Relaxed structures from a DFT study of interstitial Fe in HfO2 (Pca21)

They can include metastable forms and reference structures, such as a clean host or a free molecule. Learned potentials proposed many of the starting structures, and made any amorphous part.

A periodic cell (FeHf32O64, charge +2, net moment 2 μB), relaxed in HSE06:
97
Lattice="10.4923 0 0 5.2462 -10.0601 0 5.2462 0 -10.1175" pbc="T T T"
Hf 10.612 -8.875 -10.081
Hf 16.17 -8.865 -10.093
Hf 18.568 -6.156 -10.112
Hf 10.664 -3.827 -10.113
Hf 8.024 -1.281 -10.075
Hf 13.327 -1.201 -10.104
Fe 13.674 -8.625 -9.878
O 14.648 -9.881 -8.869
O 17.156 -5.205 -8.853
O 14.522 -4.862 -8.854
O 9.29 -4.825 -8.85
O 19.827 -9.891 -8.816
O 11.904 -5.187 -8.849
O 12.01 -0.155 -8.834
O 6.753 -0.127 -8.835
O 13.756 -7.326 -8.462
O 11.175 -7.888 -8.268
O 16.503 -7.866 -8.302
O 8.589 -7.199 -8.329
O 5.99 -2.83 -8.339
O 11.218 -2.826 -8.325
O 8.597 -2.184 -8.307
O 13.85 -2.191 -8.302
Hf 10.311 -6.201 -7.571
Hf 15.588 -6.203 -7.599
Hf 7.706 -3.866 -7.573
Hf 12.936 -3.836 -7.557
Hf 5.081 -1.198 -7.557
Hf 10.345 -1.179 -7.559
Hf 18.247 -8.869 -7.526
Hf 12.864 -8.88 -7.386
O 9.07 -9.891 -6.272
O 14.305 -9.907 -6.302
O 6.442 -5.238 -6.338
O 11.703 -5.222 -6.318
O 14.332 -4.857 -6.34
O 9.072 -4.85 -6.315
O 6.419 -0.185 -6.278
O 11.693 -0.181 -6.32
O 14.96 -7.252 -5.883
O 9.755 -7.219 -5.786
O 7.149 -2.869 -5.784
O 12.394 -2.865 -5.775
O 4.522 -2.191 -5.783
O 9.778 -2.187 -5.787
O 7.143 -7.891 -5.75
O 12.35 -7.871 -5.695
Hf 15.883 -8.888 -5.072
Hf 5.407 -3.868 -5.068
Hf 10.609 -8.885 -4.992
Hf 8.036 -6.204 -5.044
Hf 13.283 -6.175 -5.044
Hf 10.644 -3.867 -5.044
Hf 8.033 -1.206 -5.028
Hf 13.273 -1.202 -5.038
O 14.521 -9.87 -3.785
O 6.638 -5.209 -3.802
O 11.882 -5.235 -3.79
O 9.265 -4.849 -3.789
O 14.51 -4.836 -3.807
O 6.644 -0.196 -3.785
O 11.875 -0.204 -3.807
O 9.25 -9.879 -3.732
O 5.941 -7.875 -3.281
O 8.585 -7.209 -3.255
O 13.842 -7.199 -3.277
O 11.198 -2.858 -3.251
O 5.953 -2.839 -3.268
O 11.191 -7.909 -3.201
O 3.331 -2.173 -3.235
O 8.585 -2.162 -3.243
Hf 7.649 -8.891 -2.614
Hf 12.978 -8.898 -2.562
Hf 7.695 -3.836 -2.558
Hf 5.071 -6.192 -2.532
Hf 10.327 -6.215 -2.518
Hf 12.933 -3.871 -2.549
Hf 5.089 -1.196 -2.521
Hf 10.336 -1.165 -2.511
O 6.47 -5.179 -1.28
O 11.718 -5.23 -1.26
O 3.855 -4.811 -1.273
O 9.116 -4.78 -1.286
O 6.492 -0.207 -1.268
O 1.192 -0.128 -1.253
O 14.326 -9.858 -1.242
O 8.982 -9.787 -1.176
O 12.492 -7.854 -0.76
O 7.147 -7.765 -0.784
O 4.575 -7.174 -0.723
O 9.783 -7.2 -0.673
O 1.914 -2.88 -0.746
O 7.176 -2.86 -0.725
O 9.821 -2.155 -0.707
O 4.544 -2.138 -0.723
Hf 8.023 -5.998 -0.043
Hf 10.681 -3.856 0.001

A periodic cell (FeHf32O64, charge +2, net moment 4 μB), relaxed in HSE06:
97
Lattice="10.4923 0 0 5.2462 -10.0601 0 5.2462 0 -10.1175" pbc="T T T"
O 14.524 -9.866 -8.865
O 19.823 -9.865 -8.877
O 17.155 -5.256 -8.866
O 11.906 -5.192 -8.886
O 9.254 -4.817 -8.897
O 14.521 -4.826 -8.884
O 6.676 -0.15 -8.88
O 11.842 -0.249 -8.896
O 16.364 -7.87 -8.38
O 11.279 -7.772 -8.417
O 5.957 -2.893 -8.364
O 13.813 -7.18 -8.327
O 11.176 -2.893 -8.321
O 8.549 -2.174 -8.334
O 13.814 -2.162 -8.342
O 8.621 -7.257 -8.224
Hf 13.014 -8.886 -7.588
Hf 17.896 -8.91 -7.615
Hf 15.548 -6.163 -7.604
Hf 10.359 -5.988 -7.632
Hf 7.683 -3.865 -7.616
Hf 12.957 -3.838 -7.608
Hf 5.08 -1.28 -7.596
Hf 10.277 -1.224 -7.606
Fe 9.99 -8.607 -7.373
O 8.933 -9.894 -6.386
O 9.099 -4.842 -6.354
O 6.311 -0.058 -6.372
O 14.264 -9.912 -6.318
O 6.469 -5.206 -6.343
O 11.726 -5.191 -6.335
O 14.338 -4.828 -6.344
O 11.592 -0.165 -6.344
O 7.128 -2.815 -5.853
O 12.45 -7.88 -5.756
O 17.604 -7.877 -5.811
O 9.854 -7.248 -5.841
O 15.033 -7.204 -5.822
O 12.402 -2.837 -5.818
O 4.535 -2.183 -5.81
O 9.773 -2.194 -5.789
Hf 8.045 -6.222 -5.098
Hf 13.317 -6.201 -5.063
Hf 5.424 -3.867 -5.07
Hf 13.279 -1.193 -5.061
Hf 15.868 -8.873 -5.027
Hf 10.683 -3.844 -5.048
Hf 8.05 -1.213 -5.043
Hf 10.762 -8.835 -4.849
O 9.318 -9.91 -3.812
O 14.55 -9.9 -3.784
O 6.683 -5.243 -3.826
O 11.917 -5.232 -3.807
O 9.283 -4.855 -3.829
O 14.553 -4.852 -3.806
O 6.715 -0.179 -3.791
O 11.926 -0.191 -3.828
O 8.652 -7.254 -3.353
O 13.868 -7.223 -3.274
O 5.99 -2.866 -3.29
O 11.232 -2.88 -3.268
O 3.355 -2.197 -3.281
O 8.607 -2.201 -3.282
O 5.981 -7.905 -3.249
O 11.276 -7.877 -3.145
Hf 7.737 -8.899 -2.576
Hf 7.718 -3.88 -2.556
Hf 10.352 -1.212 -2.551
Hf 13.024 -8.894 -2.489
Hf 5.101 -6.212 -2.538
Hf 10.328 -6.172 -2.535
Hf 12.98 -3.878 -2.536
Hf 5.098 -1.212 -2.534
O 9.105 -9.882 -1.293
O 14.389 -9.895 -1.27
O 11.745 -5.258 -1.276
O 6.489 -5.226 -1.288
O 3.863 -4.867 -1.28
O 9.108 -4.853 -1.296
O 1.262 -0.229 -1.316
O 6.495 -0.21 -1.295
O 7.19 -7.899 -0.784
O 9.782 -7.209 -0.764
O 7.172 -2.86 -0.754
O 12.447 -7.943 -0.666
O 4.548 -7.225 -0.739
O 1.933 -2.879 -0.742
O 4.545 -2.173 -0.746
O 9.797 -2.192 -0.748
Hf 5.477 -8.926 -0.124
Hf 10.635 -8.916 -0.073
Hf 8.054 -6.218 -0.019
Hf 13.3 -6.233 -0.011
Hf 10.683 -3.883 -0.044
Hf 5.436 -3.847 -0.048
Hf 2.793 -1.18 -0.018
Hf 8.055 -1.192 -0.025

A periodic cell (FeHf32O64), relaxed in HSE06:
97
Lattice="10.4923 0 0 5.2462 -10.0601 0 5.2462 0 -10.1175" pbc="T T T"
Hf 10.766 -8.887 -10.06
Hf 16.108 -8.872 -10.084
Hf 18.571 -6.183 -10.107
Hf 10.644 -3.805 -10.108
Hf 15.936 -3.842 -10.104
Hf 8.004 -1.122 -10.064
Fe 13.727 -8.535 -9.94
O 14.59 -9.883 -8.859
O 17.147 -5.239 -8.854
O 14.506 -4.835 -8.853
O 19.771 -9.854 -8.843
O 11.883 -5.202 -8.843
O 9.278 -4.824 -8.846
O 6.528 -0.396 -8.751
O 11.958 -0.192 -8.832
O 13.786 -7.263 -8.417
O 11.163 -7.912 -8.262
O 16.49 -7.885 -8.289
O 8.575 -7.181 -8.294
O 11.194 -2.853 -8.295
O 8.572 -2.177 -8.282
O 13.812 -2.181 -8.303
O 5.913 -2.941 -8.246
Hf 12.864 -8.966 -7.585
Hf 18.241 -8.888 -7.558
Hf 10.312 -6.197 -7.572
Hf 15.563 -6.205 -7.605
Hf 7.689 -3.861 -7.575
Hf 12.932 -3.85 -7.565
Hf 5.036 -1.213 -7.557
Hf 10.326 -1.181 -7.564
O 9.082 -9.896 -6.296
O 14.316 -9.892 -6.329
O 6.449 -5.25 -6.323
O 11.7 -5.219 -6.313
O 14.322 -4.861 -6.331
O 9.08 -4.847 -6.317
O 6.436 -0.21 -6.274
O 11.707 -0.192 -6.326
O 7.175 -7.907 -5.754
O 12.394 -7.882 -5.772
O 9.777 -7.208 -5.782
O 15.011 -7.219 -5.838
O 7.168 -2.883 -5.751
O 12.404 -2.864 -5.771
O 9.79 -2.174 -5.766
O 4.521 -2.203 -5.738
Hf 15.894 -8.889 -5.091
Hf 8.041 -6.207 -5.051
Hf 10.67 -8.879 -5.033
Hf 13.284 -6.213 -5.049
Hf 5.415 -3.88 -5.05
Hf 10.656 -3.862 -5.04
Hf 8.031 -1.18 -5.05
Hf 13.283 -1.191 -5.037
O 9.275 -9.872 -3.778
O 14.528 -9.867 -3.805
O 6.663 -5.211 -3.783
O 11.907 -5.217 -3.787
O 9.277 -4.839 -3.791
O 14.534 -4.847 -3.784
O 6.661 -0.185 -3.78
O 11.883 -0.198 -3.81
O 5.945 -7.875 -3.309
O 8.605 -7.205 -3.269
O 13.846 -7.202 -3.26
O 11.22 -7.886 -3.238
O 11.196 -2.858 -3.243
O 5.945 -2.836 -3.246
O 3.324 -2.161 -3.226
O 8.578 -2.15 -3.236
Hf 7.672 -8.88 -2.607
Hf 12.987 -8.898 -2.543
Hf 5.09 -6.211 -2.504
Hf 10.335 -6.204 -2.524
Hf 7.692 -3.824 -2.535
Hf 12.938 -3.849 -2.51
Hf 5.073 -1.17 -2.509
Hf 10.331 -1.159 -2.519
O 14.361 -9.863 -1.27
O 11.721 -5.214 -1.259
O 6.447 -5.142 -1.268
O 3.846 -4.821 -1.258
O 9.107 -4.784 -1.282
O 1.227 -0.159 -1.28
O 6.509 -0.205 -1.269
O 9.044 -9.792 -1.246
O 7.119 -7.707 -0.894
O 12.479 -7.861 -0.754
O 4.574 -7.193 -0.696
O 9.816 -7.173 -0.702
O 1.907 -2.842 -0.712
O 7.17 -2.843 -0.704
O 9.809 -2.155 -0.704
O 4.53 -2.122 -0.712
Hf 8.019 -6.04 -0.024
Hf 8.083 -1.16 -0.001

A periodic cell (FeHf32O64, charge +1, net moment 1 μB), relaxed in HSE06:
97
Lattice="10.4923 0 0 5.2462 -10.0601 0 5.2462 0 -10.1175" pbc="T T T"
O 14.529 -9.87 -8.854
O 11.922 -5.176 -8.878
O 17.156 -5.236 -8.865
O 9.273 -4.807 -8.883
O 14.531 -4.833 -8.872
O 6.684 -0.154 -8.856
O 11.877 -0.222 -8.868
O 19.862 -9.855 -8.826
O 16.391 -7.868 -8.362
O 11.272 -7.753 -8.444
O 8.582 -7.207 -8.289
O 13.819 -7.193 -8.323
O 5.969 -2.884 -8.342
O 11.197 -2.868 -8.315
O 8.56 -2.17 -8.311
O 13.833 -2.166 -8.327
Hf 12.976 -8.884 -7.58
Hf 17.986 -8.889 -7.563
Hf 15.556 -6.18 -7.6
Hf 10.362 -6.058 -7.629
Hf 7.701 -3.868 -7.6
Hf 12.961 -3.841 -7.594
Hf 5.104 -1.258 -7.569
Hf 10.298 -1.2 -7.594
Fe 9.892 -8.588 -7.386
O 9.006 -9.916 -6.336
O 14.302 -9.885 -6.318
O 6.474 -5.231 -6.338
O 11.726 -5.206 -6.33
O 9.104 -4.849 -6.339
O 14.338 -4.841 -6.334
O 6.44 -0.207 -6.306
O 11.631 -0.188 -6.311
O 9.837 -7.274 -5.885
O 7.124 -7.888 -5.777
O 12.437 -7.902 -5.774
O 15.034 -7.207 -5.805
O 7.157 -2.869 -5.804
O 12.408 -2.851 -5.797
O 4.538 -2.204 -5.79
O 9.778 -2.189 -5.786
Hf 8.051 -6.216 -5.084
Hf 13.305 -6.214 -5.061
Hf 5.428 -3.88 -5.06
Hf 8.044 -1.201 -5.058
Hf 10.731 -8.908 -4.952
Hf 15.869 -8.888 -5.024
Hf 10.678 -3.849 -5.05
Hf 13.28 -1.193 -5.045
O 9.303 -9.908 -3.789
O 14.533 -9.899 -3.777
O 6.681 -5.248 -3.815
O 11.916 -5.23 -3.803
O 9.29 -4.866 -3.819
O 14.542 -4.86 -3.801
O 6.691 -0.201 -3.772
O 11.916 -0.198 -3.803
O 8.627 -7.244 -3.332
O 13.851 -7.226 -3.272
O 5.967 -2.88 -3.262
O 11.217 -2.875 -3.258
O 3.344 -2.194 -3.261
O 8.595 -2.2 -3.264
O 5.966 -7.909 -3.239
O 11.245 -7.886 -3.219
Hf 7.726 -8.899 -2.557
Hf 12.982 -8.895 -2.5
Hf 5.09 -6.216 -2.531
Hf 10.334 -6.201 -2.534
Hf 7.715 -3.875 -2.546
Hf 12.966 -3.877 -2.53
Hf 5.093 -1.203 -2.519
Hf 10.335 -1.204 -2.53
O 9.094 -9.881 -1.273
O 6.477 -5.222 -1.278
O 11.727 -5.242 -1.276
O 3.855 -4.856 -1.275
O 9.097 -4.852 -1.284
O 1.242 -0.216 -1.285
O 6.477 -0.202 -1.27
O 14.356 -9.887 -1.247
O 7.188 -7.889 -0.778
O 9.782 -7.211 -0.755
O 12.419 -7.911 -0.707
O 4.54 -7.221 -0.746
O 1.931 -2.872 -0.732
O 7.175 -2.849 -0.745
O 4.546 -2.17 -0.724
O 9.797 -2.186 -0.729
Hf 5.469 -8.9 -0.072
Hf 10.646 -8.905 -0.037
Hf 8.049 -6.213 -0.01
Hf 13.299 -6.227 -0.003
Hf 10.681 -3.879 -0.027
Hf 5.435 -3.846 -0.028
Hf 2.794 -1.177 -0.001
Hf 8.052 -1.19 0

A periodic cell (FeHf32O64, charge +1, net moment 3 μB), relaxed in HSE06 with forces of up to 0.27 eV/Å left:
97
Lattice="10.4923 0 0 5.2462 -10.0601 0 5.2462 0 -10.1175" pbc="T T T"
O 14.523 -9.866 -8.855
O 19.808 -9.884 -8.866
O 11.917 -5.171 -8.876
O 17.159 -5.241 -8.863
O 9.265 -4.802 -8.886
O 14.531 -4.839 -8.87
O 11.874 -0.226 -8.868
O 6.663 -0.146 -8.861
O 11.335 -7.722 -8.477
O 16.423 -7.876 -8.351
O 8.628 -7.224 -8.288
O 13.849 -7.195 -8.321
O 5.959 -2.885 -8.342
O 11.185 -2.876 -8.308
O 8.551 -2.158 -8.305
O 13.821 -2.178 -8.332
Hf 12.988 -8.878 -7.588
Hf 18.023 -8.906 -7.574
Hf 15.57 -6.185 -7.6
Hf 10.352 -6.032 -7.632
Hf 7.692 -3.859 -7.604
Hf 12.962 -3.847 -7.594
Hf 5.071 -1.267 -7.568
Hf 10.301 -1.198 -7.594
Fe 10.048 -8.601 -7.374
O 8.994 -9.951 -6.337
O 14.295 -9.887 -6.322
O 6.481 -5.226 -6.336
O 11.724 -5.208 -6.332
O 9.104 -4.832 -6.348
O 14.34 -4.849 -6.338
O 6.397 -0.161 -6.322
O 11.636 -0.183 -6.324
O 7.143 -7.896 -5.787
O 12.428 -7.898 -5.77
O 9.829 -7.225 -5.808
O 15.037 -7.208 -5.803
O 7.146 -2.854 -5.81
O 12.402 -2.857 -5.797
O 4.529 -2.22 -5.788
O 9.777 -2.181 -5.78
Hf 8.056 -6.219 -5.084
Hf 13.304 -6.214 -5.062
Hf 5.426 -3.887 -5.058
Hf 10.673 -3.849 -5.051
Hf 8.036 -1.192 -5.063
Hf 15.878 -8.888 -5.039
Hf 13.271 -1.206 -5.041
Hf 10.716 -8.893 -4.908
O 9.295 -9.913 -3.781
O 14.529 -9.894 -3.792
O 6.678 -5.246 -3.811
O 11.908 -5.235 -3.804
O 9.28 -4.857 -3.817
O 14.537 -4.859 -3.801
O 6.684 -0.199 -3.773
O 11.906 -0.202 -3.808
O 8.623 -7.243 -3.316
O 13.849 -7.223 -3.272
O 5.965 -2.881 -3.259
O 11.214 -2.879 -3.258
O 3.343 -2.196 -3.251
O 8.588 -2.193 -3.271
O 5.962 -7.913 -3.246
O 11.247 -7.887 -3.188
Hf 7.722 -8.902 -2.562
Hf 12.99 -8.894 -2.501
Hf 5.093 -6.215 -2.538
Hf 10.324 -6.194 -2.53
Hf 7.712 -3.875 -2.542
Hf 12.964 -3.882 -2.528
Hf 5.09 -1.209 -2.51
Hf 10.329 -1.204 -2.542
O 9.095 -9.879 -1.269
O 14.367 -9.886 -1.267
O 6.476 -5.228 -1.277
O 11.726 -5.243 -1.275
O 3.857 -4.859 -1.275
O 9.093 -4.858 -1.28
O 1.241 -0.22 -1.292
O 6.481 -0.201 -1.271
O 7.186 -7.898 -0.79
O 4.541 -7.22 -0.751
O 12.431 -7.917 -0.698
O 9.786 -7.21 -0.744
O 1.928 -2.876 -0.727
O 7.17 -2.854 -0.744
O 4.542 -2.166 -0.715
O 9.792 -2.188 -0.738
Hf 5.464 -8.904 -0.093
Hf 10.653 -8.905 -0.028
Hf 8.043 -6.224 -0.003
Hf 13.301 -6.229 -0.002
Hf 10.674 -3.879 -0.027
Hf 5.437 -3.843 -0.032
Hf 2.786 -1.176 0
Hf 8.051 -1.18 -0.006

A periodic cell (FeHf32O64, charge +6, net moment 2 μB), relaxed in DD-RSH-CAM:
97
Lattice="10.4923 0 0 5.2462 -10.0601 0 5.2462 0 -10.1175" pbc="T T T"
Hf 18.579 -6.123 -10.105
Hf 7.967 -1.4 -10.11
Hf 13.389 -1.265 -10.085
Hf 16.441 -8.863 -10.037
Fe 13.729 -8.659 -9.887
O 12.455 -9.711 -9.087
O 14.86 -9.687 -8.892
O 14.525 -4.925 -8.857
O 20.113 -9.998 -8.793
O 11.859 -5.171 -8.827
O 17.173 -5.109 -8.839
O 9.262 -4.749 -8.845
O 12.235 -0.056 -8.809
O 13.593 -7.372 -8.578
O 6.115 -2.623 -8.531
O 8.716 -7.243 -8.41
O 11.258 -2.779 -8.378
O 11.194 -7.807 -8.253
O 16.649 -7.735 -8.326
O 13.904 -2.272 -8.324
O 8.624 -2.082 -8.336
Hf 15.648 -6.158 -7.577
Hf 7.705 -3.779 -7.588
Hf 10.225 -6.056 -7.534
Hf 12.921 -3.84 -7.529
Hf 10.377 -1.206 -7.524
Hf 18.3 -8.774 -7.399
Hf 5.045 -1.312 -7.418
Hf 13.023 -8.744 -7.129
O 6.413 -0.077 -6.425
O 14.308 -9.994 -6.288
O 6.426 -5.204 -6.325
O 11.671 -5.202 -6.298
O 14.334 -4.887 -6.327
O 9.019 -4.843 -6.311
O 11.658 -0.125 -6.323
O 9.031 -9.948 -6.219
O 14.725 -7.43 -6.139
O 9.63 -7.292 -5.892
O 7.009 -2.78 -5.902
O 9.721 -2.246 -5.86
O 12.334 -2.839 -5.824
O 17.513 -7.821 -5.74
O 4.436 -2.248 -5.728
O 12.232 -7.817 -5.592
Hf 15.835 -8.9 -5.06
Hf 10.54 -8.895 -4.98
Hf 8.011 -6.195 -5.01
Hf 13.257 -6.148 -5.023
Hf 5.388 -3.891 -5.027
Hf 10.619 -3.846 -5.029
Hf 8.004 -1.252 -5.033
Hf 13.214 -1.236 -4.988
O 6.603 -0.213 -3.855
O 14.482 -9.905 -3.793
O 11.855 -5.255 -3.781
O 6.629 -5.205 -3.788
O 9.268 -4.882 -3.798
O 14.483 -4.856 -3.804
O 11.826 -0.192 -3.833
O 9.219 -9.905 -3.683
O 13.889 -7.244 -3.369
O 5.945 -7.876 -3.274
O 8.595 -7.238 -3.262
O 5.981 -2.852 -3.278
O 11.226 -2.846 -3.313
O 8.596 -2.229 -3.331
O 11.162 -7.94 -3.185
O 3.338 -2.194 -3.221
Hf 7.622 -8.915 -2.665
Hf 12.967 -8.911 -2.616
Hf 10.353 -6.21 -2.579
Hf 12.929 -3.884 -2.561
Hf 5.054 -6.2 -2.527
Hf 7.71 -3.857 -2.545
Hf 5.121 -1.23 -2.545
Hf 10.31 -1.196 -2.543
O 6.458 -5.185 -1.27
O 9.12 -4.897 -1.296
O 3.845 -4.822 -1.274
O 1.144 -0.172 -1.283
O 6.507 -0.22 -1.284
O 14.308 -9.876 -1.237
O 11.673 -5.276 -1.247
O 8.871 -9.782 -1.123
O 12.546 -7.779 -0.862
O 12.368 -2.937 -0.816
O 9.771 -2.239 -0.813
O 7.201 -7.818 -0.738
O 4.608 -7.174 -0.75
O 7.17 -2.876 -0.741
O 4.499 -2.107 -0.737
O 9.688 -7.435 -0.501
Hf 5.319 -8.92 -0.064
Hf 7.949 -5.934 -0.024
Hf 10.668 -3.877 -0.022
Hf 5.408 -3.79 -0.012

A periodic cell (FeHf32O64, charge +5, net moment 3 μB), relaxed in DD-RSH-CAM with forces of up to 0.11 eV/Å left:
97
Lattice="10.4923 0 0 5.2462 -10.0601 0 5.2462 0 -10.1175" pbc="T T T"
Hf 10.657 -8.863 -10.078
Hf 13.189 -5.954 -10.108
Hf 10.67 -3.779 -10.114
Hf 13.47 -1.25 -10.055
Hf 16.611 -8.831 -9.947
Fe 13.862 -8.694 -9.95
O 15.002 -9.824 -9.066
O 12.576 -9.703 -9.103
O 15.072 -0.143 -8.901
O 17.735 -9.997 -8.785
O 11.891 -5.133 -8.821
O 17.184 -5.15 -8.832
O 14.529 -4.933 -8.848
O 9.299 -4.784 -8.831
O 13.816 -7.417 -8.622
O 8.661 -7.26 -8.475
O 6.108 -2.706 -8.509
O 11.264 -2.727 -8.385
O 11.238 -7.811 -8.266
O 13.926 -2.31 -8.305
O 8.605 -2.117 -8.342
O 16.619 -7.754 -8.207
Hf 10.266 -6.198 -7.579
Hf 15.615 -6.156 -7.556
Hf 7.714 -3.823 -7.575
Hf 12.899 -3.832 -7.515
Hf 10.324 -1.202 -7.503
Hf 5.082 -1.376 -7.392
Hf 18.325 -8.653 -7.249
Hf 12.895 -8.634 -7.198
O 14.241 -9.947 -6.368
O 6.398 -0.073 -6.407
O 9.018 -10.003 -6.258
O 6.412 -5.19 -6.304
O 11.636 -5.21 -6.3
O 9.018 -4.877 -6.289
O 14.309 -4.871 -6.315
O 11.617 -0.086 -6.334
O 14.655 -7.397 -6.114
O 9.464 -7.409 -5.989
O 6.967 -2.752 -5.927
O 9.675 -2.236 -5.859
O 12.283 -2.826 -5.827
O 4.401 -2.264 -5.68
O 12.135 -7.756 -5.611
O 17.432 -7.775 -5.64
Hf 15.764 -8.883 -5.076
Hf 7.97 -1.212 -5.073
Hf 10.516 -8.921 -4.996
Hf 7.992 -6.156 -4.971
Hf 13.232 -6.133 -5.009
Hf 5.376 -3.878 -4.994
Hf 10.586 -3.861 -5.032
Hf 13.184 -1.238 -4.992
O 6.57 -0.216 -3.852
O 14.439 -9.896 -3.826
O 6.623 -5.178 -3.759
O 11.83 -5.242 -3.773
O 9.266 -4.888 -3.77
O 14.464 -4.848 -3.795
O 11.781 -0.188 -3.847
O 9.179 -9.897 -3.722
O 13.872 -7.241 -3.373
O 8.569 -2.21 -3.355
O 8.586 -7.24 -3.27
O 11.207 -2.829 -3.322
O 5.902 -7.879 -3.248
O 11.148 -7.942 -3.227
O 5.955 -2.84 -3.24
O 3.307 -2.168 -3.205
Hf 7.583 -8.916 -2.679
Hf 12.955 -8.917 -2.613
Hf 12.902 -3.864 -2.561
Hf 5.049 -6.193 -2.51
Hf 10.345 -6.247 -2.543
Hf 7.713 -3.815 -2.506
Hf 5.095 -1.189 -2.517
Hf 10.29 -1.166 -2.538
O 9.1 -4.931 -1.271
O 3.849 -4.792 -1.281
O 1.129 -0.153 -1.275
O 6.505 -0.19 -1.261
O 14.307 -9.862 -1.245
O 8.839 -9.84 -1.212
O 11.669 -5.256 -1.248
O 6.458 -5.181 -1.248
O 12.566 -7.718 -0.921
O 9.769 -2.285 -0.857
O 12.358 -2.934 -0.806
O 7.285 -7.823 -0.749
O 4.639 -7.146 -0.73
O 7.184 -2.858 -0.719
O 4.498 -2.132 -0.748
O 9.806 -7.507 -0.584
Hf 13.359 -6.089 -0.005
Hf 10.665 -3.891 -0.009
Hf 2.742 -1.401 -0.009

A periodic cell (FeHf32O64, charge +4, net moment 4 μB), relaxed in DD-RSH-CAM with forces of up to 0.31 eV/Å left:
97
Lattice="10.4923 0 0 5.2462 -10.0601 0 5.2462 0 -10.1175" pbc="T T T"
Hf 10.656 -8.857 -10.06
Hf 18.597 -6.109 -10.114
Hf 10.669 -3.788 -10.116
Hf 7.997 -1.368 -10.076
Hf 13.42 -1.236 -10.082
Hf 16.49 -8.834 -10.015
Fe 13.805 -8.668 -9.943
O 12.453 -9.77 -9.059
O 14.947 -9.882 -9.021
O 14.535 -4.933 -8.853
O 11.905 -5.15 -8.838
O 17.183 -5.139 -8.834
O 9.303 -4.793 -8.837
O 12.326 -0.008 -8.806
O 14.892 -0.013 -8.832
O 13.786 -7.422 -8.615
O 6.092 -2.69 -8.483
O 8.646 -7.236 -8.424
O 11.263 -2.758 -8.377
O 16.604 -7.774 -8.269
O 13.905 -2.291 -8.321
O 8.621 -2.15 -8.328
O 11.214 -7.815 -8.236
Hf 10.278 -6.189 -7.565
Hf 15.625 -6.169 -7.575
Hf 7.721 -3.829 -7.569
Hf 12.912 -3.844 -7.531
Hf 10.354 -1.181 -7.547
Hf 18.309 -8.743 -7.36
Hf 5.05 -1.327 -7.427
Hf 12.878 -8.696 -7.225
O 14.26 -9.95 -6.364
O 6.389 -0.104 -6.384
O 6.417 -5.21 -6.315
O 11.659 -5.215 -6.301
O 9.025 -4.866 -6.294
O 14.321 -4.873 -6.321
O 11.639 -0.123 -6.33
O 9.017 -9.97 -6.228
O 14.716 -7.383 -6.098
O 9.576 -7.335 -5.903
O 7.019 -2.795 -5.884
O 12.322 -2.847 -5.814
O 9.709 -2.227 -5.846
O 17.495 -7.814 -5.717
O 4.427 -2.25 -5.717
O 12.201 -7.804 -5.595
Hf 15.8 -8.887 -5.096
Hf 7.997 -1.218 -5.071
Hf 10.53 -8.909 -4.976
Hf 8.008 -6.184 -4.995
Hf 13.243 -6.144 -5.01
Hf 5.384 -3.887 -5.018
Hf 10.598 -3.858 -5.03
Hf 13.197 -1.235 -4.985
O 14.466 -9.888 -3.826
O 6.63 -5.186 -3.778
O 11.848 -5.244 -3.77
O 9.267 -4.886 -3.774
O 14.479 -4.853 -3.796
O 6.593 -0.217 -3.842
O 11.802 -0.185 -3.837
O 9.196 -9.9 -3.696
O 5.909 -7.859 -3.31
O 8.585 -7.237 -3.267
O 13.866 -7.228 -3.344
O 5.958 -2.843 -3.264
O 11.21 -2.833 -3.308
O 8.576 -2.199 -3.333
O 11.159 -7.943 -3.199
O 3.322 -2.184 -3.221
Hf 7.575 -8.892 -2.653
Hf 12.971 -8.916 -2.611
Hf 10.337 -6.252 -2.513
Hf 5.056 -6.198 -2.51
Hf 12.908 -3.869 -2.548
Hf 7.71 -3.825 -2.533
Hf 5.103 -1.21 -2.528
Hf 10.301 -1.163 -2.533
O 6.454 -5.163 -1.266
O 9.101 -4.876 -1.279
O 3.847 -4.799 -1.277
O 6.504 -0.2 -1.276
O 1.125 -0.136 -1.283
O 14.309 -9.866 -1.248
O 8.858 -9.802 -1.184
O 11.683 -5.243 -1.245
O 12.574 -7.761 -0.88
O 7.202 -7.786 -0.786
O 12.369 -2.908 -0.793
O 9.783 -2.242 -0.817
O 4.617 -7.149 -0.724
O 7.175 -2.848 -0.741
O 4.505 -2.125 -0.747
O 9.798 -7.394 -0.617
Hf 7.957 -5.971 -0.035
Hf 10.669 -3.873 -0.007
